First-principles data

rhombohedral Cs2Zr(BO3)2 (R-3m) / hybrid DFT (HSE06) / theoretical bandgap energy: 5.17 eV
tetragonal Ag2BeSnTe4 (I-42m) / r2SCAN+rVV10 / theoretical bandgap energy: 0.00 eV
Cu2ZnGeSe2S2 (Pmn21) / hybrid DFT (HSE06) / theoretical bandgap energy: 1.48 eV [experiment: Cu2ZnGeSe2S2 (alloy, I-4): band gap 1.69 eV (film, external quantum efficiency edge)]
monoclinic InGa2AlO6 (C2/c) / DFT (r2SCAN) / theoretical bandgap energy: 2.75 eV
monoclinic Sr5As2P6 (C2/m) / hybrid DFT (HSE06) / theoretical bandgap energy: 1.62 eV
orthorhombic Mg2CdSe3 (Cmc21) / DD-RSH-CAM with spin-orbit coupling / theoretical bandgap energy: 3.63 eV
trigonal PbLa2Br2 (P-3m1), start: r²SCAN / GW (G0W0@r2SCAN) / theoretical bandgap energy: 0.48 eV
tetragonal BeCdSi2As4 (I-4) / DD-RSH-CAM with spin-orbit coupling / theoretical bandgap energy: 1.69 eV
cubic MgZn3S4 (P-43m) / HSEsol / theoretical bandgap energy: 3.50 eV [experiment: Zn0.75Mg0.25S (alloy, P63mc): band gap 3.95 eV (film, 300 K, optical transmission)]
orthorhombic SrCdGa4O8 (Imm2) / hybrid DFT (HSE06) / theoretical bandgap energy: 3.95 eV
rhombohedral CrGeSe3 (R-3) / hybrid DFT (HSE06) / theoretical bandgap energy: 1.57 eV
cubic Sr4GeP4 (P-43n) / hybrid DFT (HSE06) / theoretical bandgap energy: 1.75 eV